C4H10O (P1): calculated and measured properties

Volume
- calculated, r2SCAN+rVV10: 7.35 Å³/atom
- calculated, r2SCAN+D3(BJ): 7.223 Å³/atom
- calculated, SevenNet-0+D3(BJ) (machine-learned potential): 7.808 Å³/atom
- calculated, DFT (LDA): 6.566 Å³/atom
- calculated, vdW-DF3-opt1: 7.139 Å³/atom
- calculated, HSE06+D3(BJ): 7.752 Å³/atom
- calculated, SevenNet-l3i5+D3(BJ) (machine-learned potential): 7.567 Å³/atom
- measured: 7.99 Å³/atom (110 K, diffraction)